First-principles data

formula; symmetry; system; functional; remark; result; experimental value
Zn7S4Se3; R3m; -; PET-OMat-S (machine-learned potential); -; "Hill shear modulus 30.79 GPa; isotropic Young's modulus in the Voigt–Reuss–Hill (VRH) scheme 79.32 GPa; elastic stiffness coefficient c11 105.9 GPa; elastic stiffness coefficient c12 45.52 GPa; elastic stiffness coefficient c13 33.79 GPa; elastic stiffness coefficient c33 123.8 GPa"; -
ordered Ge0.5Sn0.5C; R3m; -; RPBE; -; average volume per atom 15.4 Å3/atom; -
Cd2Zn; I4/mmm; -; PET-OMAD-S (machine-learned potential); without LO-TO splitting; highest Γ-point phonon frequency 129 1/cm; -
Sr2CaWO6; Fm-3m; pressurized to 8 GPa; GLLB-SC; -; calculated smallest direct gap 5.353 eV; Sr2CaWO6 (double perovskite, P21/c) at ambient pressure: band gap 3.51 eV (powder, optical gap quoted from earlier work)
AuAgZn2; Fm-3m; -; GGA-PBEsol; -; "lattice parameter a 6.241 Å; crystallographic density D_x 11.90 g cm⁻³; mean distance to the closest neighbouring atom 2.703 Å"; a = 6.294 Å (L2_1 Cu2MnAl type, slow cooled to room temperature)
KAuS; Cmcm; uniaxial [001] strain of -0.8%; SevenNet-0 (machine-learned potential); doubtful: it relaxed to a cell whose proportions differ from the given one's by over 8%; average volume per atom 30.0 Å3/atom; unstrained KAuS (Cmcm): volume 26.89 Å³/atom (diffraction)
ordered CuIn0.5Ga0.5O2; P-3m1; -; GGA-PBE; -; average volume per atom 12.7 Å3/atom; -
Li3As; Pm-3m; -; PET-OMAD-S (machine-learned potential); -; "longitudinal sound velocity v_l (polycrystalline) 4.657 km/s; v_t (polycrystal) 2.115 km/s; Debye temperature Θ_D from the average sound velocity 289.9 K"; -
Hg3Sb2P4; P-43m; -; MACE-MPA-0 (machine-learned potential); -; lowest optical phonon frequency at Γ (imaginary shown as negative) 16.82 1/cm; -
Ti2NbCo8Cu; Pmm2; -2% biaxial strain in the (001) plane; GGA-PBEsol; -; calculated electronic band gap 0.00 eV; -
CuF2; Pbca; uniaxial [100] strain of +0.5%; LDA+U; -; magnetic moment per atom 0.00 Bohr magnetons per atom; -
WTaSiN; Pmm2; -; SevenNet-0 (machine-learned potential); doubtful: it relaxed to a cell whose proportions differ from the given one's by over 8%; formation energy per atom -0.26 eV/atom; -
PbSb2S2Te2; R-3m; -; rVV10; -; "Hill shear modulus 21.95 GPa; isotropic Young's modulus in the Voigt–Reuss–Hill (VRH) scheme 55.36 GPa; elastic stiffness coefficient c11 81.81 GPa; elastic stiffness coefficient c12 23.13 GPa; elastic stiffness coefficient c13 25.36 GPa; elastic stiffness coefficient c33 46.88 GPa"; -
SnGe; R-3m; -; GGA-PBE; -; electronic DOS g(E_F) 0.176 states/eV per atom; -
ordered Mg0.5Zn0.5O; P3m1; uniaxial [0001] strain of -1.5%; GGA-PBEsol; -; "lattice parameter a 3.281 Å; unit-cell parameter c 20.24 Å; crystallographic density D_x 4.282 g cm⁻³; mean distance to the closest neighbouring atom 1.972 Å; shortest Mg–neighbor distance in the first coordination shell 1.961 Å; maximum first-shell bond length around magnesium 1.987 Å"; -
TiSe2; -; nanosheet, biaxial in-plane strain ε = -1.5%; GFN1-xTB (tight binding); -; lowest optical phonon frequency at Γ (imaginary shown as negative) 144.7 1/cm; -
SbTaC2; P6_3mc; -; HSE; -; calculated electronic band gap 0.00 eV; -
PdIn; Pm-3m; -0.5% uniaxial strain along [001]; GGA-PBEsol; -; calculated electronic band gap 0.00 eV; unstrained PdIn (B2, Pm-3m): band gap 0 eV (a metal, no gap)
HfGeSi2O8; P3m1; -; r²SCAN; -; effective mass of electrons 0.67 mₑ; -
Ga2AlNSb2; I-4m2; +2% biaxial strain in the (110) plane; PET-MAD-S 1.6 (machine-learned potential); -; average volume per atom 22.5 Å3/atom; -
FeZnB8; C2/m; -; GGA-PBEsol; -; "crystallographic density D_x 4.379 g cm⁻³; mean distance to the closest neighbouring atom 1.772 Å; lattice parameter a 7.057 Å; lattice parameter b 3.029 Å; unit-cell parameter c 7.402 Å; conventional unit cell angle β 95.25 degrees"; -
perovskite EuTiO3; Pm-3m; under biaxial strain of +2.4% in the (110) plane; rSCAN; doubtful; "DOS within ~0.2 eV of E_F 0.665 states/eV per atom; spin polarisation in the vicinity of the Fermi level 73.26 %"; -
Zr2CrB2; P4/mbm; +3% biaxial strain in the (001) plane, other dimensions held; GGA-PBE; not the ground state; calculated electronic band gap 0.00 eV; -
Cd5Hg3S7Se; R3m; -; PBE+D3; -; formation energy per atom -0.55 eV/atom; -
PbHfNP; -; sheet, -1.5% biaxial strain in its plane; GGA-PBE; -; "mean distance to the closest neighbouring atom 2.429 Å; out-of-plane distance between the outermost atoms 4.471 Å; shortest P–neighbor distance in the first coordination shell 2.772 Å; maximum first-shell bond length around phosphorus 2.841 Å"; -
ordered CuIn0.5Al0.5O2; P-3m1; -; SevenNet-l3i5+D3(BJ) (machine-learned potential); without LO-TO splitting; highest Γ-point phonon frequency 763 1/cm; -
rock-salt CsBr; Fm-3m; -3% biaxial strain in the (001) plane; PBE+D4; -; lowest optical phonon frequency at Γ (imaginary shown as negative) 62.71 1/cm; -
Sr2ZrSnO6; P4/mcc; -; GGA-PBEsol; -; formation energy per atom -2.89 eV/atom; -
ordered K0.5Na0.5HTe; Pm; -; GGA-PBEsol; -; calculated smallest direct gap 2.072 eV; -
ordered In0.75Al0.25P0.5As0.5; Cm; -; vdW-DF-C09; -; effective mass of electrons 0.06 mₑ; -
RuNiSi; F-43m; -; r²SCAN; -; calculated electronic band gap 0.00 eV; -
Fe4Co; R-3m; -; GGA-PBE; doubtful; DOS within ~0.2 eV of E_F 0.537 states/eV per atom; -